Computed values

Calculations on Ca$_{2}$AgF$_{6}$ (P4$_{2}$/mnm, tetragonal) with HSE yield a computed E$_{g}$^dir of 2.68 eV.

Calculations on VI$_{3}$ (vanadium triiodide) (C2/c, monoclinic) with HSE yield a computed E$_{g}$^dir of 1.71 eV and a computed band gap including spin-orbit coupling of 1.45 eV. When VI3 (phase not stated) is measured, the band gap is 0.6 eV (bulk).

With HSE, we obtain for tetragonal Cs$_{2}$AgF$_{4}$ a computed E$_{g}$^dir of 1.53 eV.

Calculations on C$_{28}$H$_{28}$O$_{2}$P$_{2}$ (P-1, triclinic) with HSE yield a computed E$_{g}$^dir of 5.06 eV and a computed band gap including spin-orbit coupling of 5.06 eV.

With r2SCAN+rVV10, we obtain for K2HgBrCl3 (R-3m) a computed E$_{g}$^dir of 3.00 eV and a computed band gap including spin-orbit coupling of 2.89 eV.

Calculations on TcC$_{4}$H$_{6}$S$_{4}$ (C2/m, monoclinic) with HSE yield a computed E$_{g}$^dir of 2.50 eV and a computed band gap including spin-orbit coupling of 2.34 eV.

With HSE, we obtain for NiV3(PO4)4 (Pm) a computed E$_{g}$^dir of 1.58 eV.

With HSE, we obtain for ScFe2Si2 (Pbcm) a computed E$_{g}$^dir of 0.37 eV.

Calculations on Li2SeO4·H2O (P21) with r²SCAN yield a computed E$_{g}$^dir of 5.08 eV.

Calculations on Li$_{4}$FeW$_{3}$O$_{12}$ (P2, monoclinic) with HSE yield a computed E$_{g}$^dir of 2.18 eV and a computed band gap including spin-orbit coupling of 2.06 eV.

Calculations on SrAgScF$_{6}$ (P-31c, trigonal) with HSE yield a computed E$_{g}$^dir of 5.25 eV and a computed band gap including spin-orbit coupling of 5.16 eV.

With HSE, we obtain for Cs2PdHg2H4 (I4/mmm) a computed E$_{g}$^dir of 0.86 eV, a computed band gap including spin-orbit coupling of 0.68 eV and a computed E$_{g}$^dir (with SOC) of 0.74 eV.

With HSE, we obtain for BaCuPuS$_{3}$ (Cmcm, orthorhombic) a computed E$_{g}$^dir of 1.28 eV.

Calculations on Hf$_{2}$Ni$_{2}$InSb (I-42d, tetragonal) with HSE yield a computed E$_{g}$^dir of 0.45 eV, a computed band gap including spin-orbit coupling of 0.38 eV and a computed E$_{g}$^dir (with SOC) of 0.38 eV.

Calculations on C$_{6}$H$_{14}$N$_{8}$O$_{4}$S$_{2}$ (C2/c, monoclinic) with HSE yield a computed E$_{g}$^dir of 4.62 eV and a computed band gap including spin-orbit coupling of 4.57 eV.

With HSE, we obtain for AsS (arsenic monosulfide) (P2$_{1}$2$_{1}$2$_{1}$, orthorhombic) a computed E$_{g}$^dir of 2.48 eV and a computed band gap including spin-orbit coupling of 2.41 eV. Experimentally, AsS (P21/c) has a band gap of 2.4 eV (single crystal, photoconductivity threshold).

Calculations on Tl$_{2}$Cr$_{2}$GeSe$_{6}$ (C2/m, monoclinic) with HSE yield a computed E$_{g}$^dir of 0.61 eV and a computed band gap including spin-orbit coupling of 0.44 eV.

Calculations on Li$_{2}$TlLaBr$_{6}$ (R3, rhombohedral) with HSE yield a computed E$_{g}$^dir of 4.71 eV, a computed band gap including spin-orbit coupling of 4.38 eV and a computed E$_{g}$^dir (with SOC) of 4.40 eV.

With HSE, we obtain for NbN$_{2}$F$_{5}$ (Imm2, orthorhombic) a computed E$_{g}$^dir of 7.22 eV and a computed band gap including spin-orbit coupling of 7.18 eV.

Calculations on Tb$_{2}$TeSe$_{2}$ (Immm, orthorhombic) with HSE (remark: 4f levels left out) yield a computed E$_{g}$^dir of 2.49 eV, a computed band gap including spin-orbit coupling of 1.86 eV and a computed E$_{g}$^dir (with SOC) of 2.41 eV.

With HSE, we obtain for SrYAl3O7 (Cmm2) a computed E$_{g}$^dir of 6.18 eV and a computed band gap including spin-orbit coupling of 5.96 eV.

Calculations on K3AcNb2O8 (P-3m1) with HSE yield a computed E$_{g}$^dir of 5.68 eV, a computed band gap including spin-orbit coupling of 5.63 eV and a computed E$_{g}$^dir (with SOC) of 5.66 eV.

With HSE, we obtain for C$_{14}$H$_{26}$N$_{2}$O$_{10}$ (P1, triclinic) a computed E$_{g}$^dir of 6.51 eV and a computed band gap including spin-orbit coupling of 6.49 eV.

Calculations on BeO (F-43m) with GW (G₀W₀@r2SCAN) yield a computed E$_{g}$^dir of 11.14 eV, a quasiparticle weight at the valence band maximum of 0.83 and a spectral weight of the quasiparticle peak at the CBM of 0.88. Experiment gives BeO (wurtzite, P63mc) a band gap of 10.59 eV.

With HSE, we obtain for CePtBi (F-43m) a computed E$_{g}$^dir of 0.05 eV.

With GW (G₀W₀@r2SCAN), we obtain for kyanite-type Al$_{2}$GeO$_{5}$ a computed E$_{g}$^dir of 7.50 eV, a quasiparticle weight at the valence band maximum of 0.81, a spectral weight of the quasiparticle peak at the CBM of 0.85, a computed band gap including spin-orbit coupling of 7.40 eV and a computed E$_{g}$^dir (with SOC) of 7.50 eV.

Calculations on ZnTe (zinc telluride) with GW (G₀W₀@r2SCAN) yield a computed E$_{g}$^dir of 2.64 eV, a quasiparticle weight at the valence band maximum of 0.78, a spectral weight of the quasiparticle peak at the CBM of 0.80, a computed band gap including spin-orbit coupling of 2.37 eV and a computed E$_{g}$^dir (with SOC) of 2.37 eV. As measured, it has a band gap of 2.26 eV (bulk) and a band gap of 2.2 eV (sphalerite).

With HSE, we obtain for CuMnInSe$_{3}$ (Cm, monoclinic) a computed E$_{g}$^dir of 1.32 eV.

Calculations on RuNa2F6 (P42/mnm) with HSE yield a computed E$_{g}$^dir of 2.67 eV.

Calculations on CeNI (P4/nmm, tetragonal) with HSE yield a computed E$_{g}$^dir of 2.22 eV, a computed band gap including spin-orbit coupling of 1.88 eV and a computed E$_{g}$^dir (with SOC) of 1.88 eV.

With HSE, we obtain for C$_{14}$H$_{8}$N$_{2}$O$_{2}$ (P2$_{1}$/c, monoclinic) a computed E$_{g}$^dir of 3.50 eV and a computed band gap including spin-orbit coupling of 3.28 eV.

Calculations on NH$_{4}$InBr$_{4}$ (I4$_{1}$/a, tetragonal) with r2SCAN+rVV10 yield a computed E$_{g}$^dir of 3.28 eV.